DFT results

Fe2Co4AlGa (space group P4/nmm) by PBEsol => net moment 1.24 μB/atom
CNTi4 (space group Cmmm) by optB88-vdW (remark: doubtful: it includes the strain energy of another functional's geometry) => energy of formation -1.19 eV/atom
lithium iodide LiI (space group P6_3/mmc) by r2SCAN+D3(BJ) => volume 26.4 Å³/atom; vs experimental value: LiI (Fm-3m): volume = 27.00 Å³/atom (diffraction)
Pd-Cu-Ga compound Pd2CuGa (space group P4/mmm) by PBEsol => energy of formation -0.50 eV/atom